Calculated properties

As measured, AgAlS2 (I-42d) has a refractive index of 2.3 (chalcopyrite). Within DFT (r2SCAN), chalcopyrite AgAlS2 in I-42d is found to have an electronic permittivity of 5.26, an ionic permittivity of 2.35, a refractive index of 2.29, a birefringence of 0.075, a reflectance below the gap of 0.154 and an electronic polarisability of 11.9 Å³ per formula unit.
Within DFT (r2SCAN), Ca4N2S in Cmcm is found to have an electronic permittivity of 5.62, an ionic permittivity of 13.9, a refractive index of 2.37, a birefringence of 0.044, a reflectance below the gap of 0.165 and an electronic polarisability of 19.2 Å³ per formula unit.
Within hybrid DFT (HSE06), the lithium lanthanum titanium oxide Li2La2Ti3O10 in I4/mmm is found to have an electronic permittivity of 4.63, a refractive index of 2.15, a birefringence of 0.075, a reflectance below the gap of 0.133 and an electronic polarisability of 25.5 Å³ per formula unit.
Within hybrid DFT (HSE06), the strontium nickel fluoride SrNi2F6 in P-31m is found to have an electronic permittivity of 2.17, a refractive index of 1.47, a birefringence of 0.027, a reflectance below the gap of 0.037 and an electronic polarisability of 8.36 Å³ per formula unit.
Within hybrid DFT (HSE06), Cs4Sb2O5 in Cm is found to have an electronic permittivity of 3.12, a refractive index of 1.76, a birefringence of 0.053, a reflectance below the gap of 0.077 and an electronic polarisability of 28.6 Å³ per formula unit.
the rubidium neodymium oxide RbNdO2 in R-3m was studied in hybrid DFT (HSE06), where its electronic permittivity equals 3.41, its refractive index equals 1.85, its birefringence equals 0.127, its reflectance below the gap equals 0.088 and its electronic polarisability equals 8.03 Å³ per formula unit.
the magnesium chromium tantalum oxide Mg2CrTaO6 in P21/m was studied in hybrid DFT (HSE06), where its electronic permittivity equals 4.32, its refractive index equals 2.08, its birefringence equals 0.025, its reflectance below the gap equals 0.123 and its electronic polarisability equals 12.8 Å³ per formula unit.
Within hybrid DFT (HSE06), natalyite (NaVSi2O6) is found to have an electronic permittivity of 3.07, a refractive index of 1.75, a birefringence of 0.054, a reflectance below the gap of 0.075 and an electronic polarisability of 10.4 Å³ per formula unit.
KHAs2O6 in P21/c was studied in hybrid DFT (HSE06), where its electronic permittivity equals 2.65, its refractive index equals 1.63, its birefringence equals 0.051, its reflectance below the gap equals 0.057 and its electronic polarisability equals 11.4 Å³ per formula unit.
the indium gallium tin fluoride InGaSnF6 in P3m1 was studied in hybrid DFT (HSE06), where its electronic permittivity equals 3.04, its refractive index equals 1.74, its birefringence equals 0.062, its reflectance below the gap equals 0.073 and its electronic polarisability equals 13.5 Å³ per formula unit.
BaCo(PO4)2 in R-3 was studied in hybrid DFT (HSE06), where its electronic permittivity equals 4.24, its refractive index equals 2.06, its birefringence equals 0.174, its reflectance below the gap equals 0.120 and its electronic polarisability equals 18.0 Å³ per formula unit.
Within r²SCAN and HSE06, the barium copper vanadium oxide BaCuV2O7 in Pnma is found to have an electronic permittivity of 3.76, an ionic permittivity of 5.18, a refractive index of 1.94, a birefringence of 0.111, a reflectance below the gap of 0.102 and an electronic polarisability of 17.7 Å³ per formula unit.
Within hybrid DFT (HSE06), Ba2CaV2O8 in R-3m is found to have an electronic permittivity of 3.56, a refractive index of 1.89, a birefringence of 0.035, a reflectance below the gap of 0.094 and an electronic polarisability of 21.5 Å³ per formula unit.
Within hybrid DFT (HSE06), Ba2PO3N in Pnma is found to have an electronic permittivity of 3.49, a refractive index of 1.87, a birefringence of 0.013, a reflectance below the gap of 0.091 and an electronic polarisability of 12.1 Å³ per formula unit.
the calcium zinc titanium oxide CaZnTi2O6 in C2/c was studied in DFT (r2SCAN), where its electronic permittivity equals 3.83, its ionic permittivity equals 8.89, its refractive index equals 1.96, its birefringence equals 0.059, its reflectance below the gap equals 0.105 and its electronic polarisability equals 15.8 Å³ per formula unit.
Within hybrid DFT (HSE06), vacancy-ordered double perovskite rubidium hexachloropalladate in Fm-3m is found to have an electronic permittivity of 3.46, a refractive index of 1.86, a birefringence of 0.000, a reflectance below the gap of 0.091 and an electronic polarisability of 25.2 Å³ per formula unit.
BaHfS3 in Pnma was studied in DFT (r2SCAN), where its electronic permittivity equals 6.27, its ionic permittivity equals 14.9, its refractive index equals 2.50, its birefringence equals 0.221, its reflectance below the gap equals 0.184 and its electronic polarisability equals 18.6 Å³ per formula unit.
Within DFT (r2SCAN), KCuZrSe3 in Cmcm is found to have an electronic permittivity of 8.79, an ionic permittivity of 64.6, a refractive index of 2.96, a birefringence of 1.148, a reflectance below the gap of 0.246 and an electronic polarisability of 25.2 Å³ per formula unit.
the gallium aluminum nitride GaAl3N4 in Pmn21 was studied in hybrid DFT (HSE06), where its electronic permittivity equals 4.37, its refractive index equals 2.09, its birefringence equals 0.039, its reflectance below the gap equals 0.125 and its electronic polarisability equals 10.8 Å³ per formula unit.
Experimentally, HfSiO4 (phase not stated) has an electronic permittivity of 3.8. scheelite-type HfSiO4 in I41/a was studied in DFT (r2SCAN), where its electronic permittivity equals 4.02, its ionic permittivity equals 9.96, its refractive index equals 2.01, its birefringence equals 0.013, its reflectance below the gap equals 0.112 and its electronic polarisability equals 6.98 Å³ per formula unit.
the magnesium zinc oxide MgZnO2 in P3m1 was studied in hybrid DFT (HSE06), where its electronic permittivity equals 3.46, its refractive index equals 1.86, its birefringence equals 0.036, its reflectance below the gap equals 0.090 and its electronic polarisability equals 4.60 Å³ per formula unit.
barium tritelluride (BaTe3) in P-421m was studied in r²SCAN and r²SCAN+rVV10, where its electronic permittivity equals 11.3, its ionic permittivity equals 10.1, its refractive index equals 3.35, its birefringence equals 0.303, its reflectance below the gap equals 0.292 and its electronic polarisability equals 25.9 Å³ per formula unit.
Experimentally, NaInSi2O6 (C2/c) has a refractive index of 1.693 (at 589 nm, petrographic microscope). Within hybrid DFT (HSE06), NaInSi2O6 in C2/c is found to have an electronic permittivity of 2.80, a refractive index of 1.67, a birefringence of 0.007, a reflectance below the gap of 0.063 and an electronic polarisability of 10.4 Å³ per formula unit.
Within hybrid DFT (HSE06), the lanthanum niobium oxide LaNb3O9 in P21/m is found to have an electronic permittivity of 5.06, a refractive index of 2.25, a birefringence of 0.156, a reflectance below the gap of 0.148 and an electronic polarisability of 23.5 Å³ per formula unit.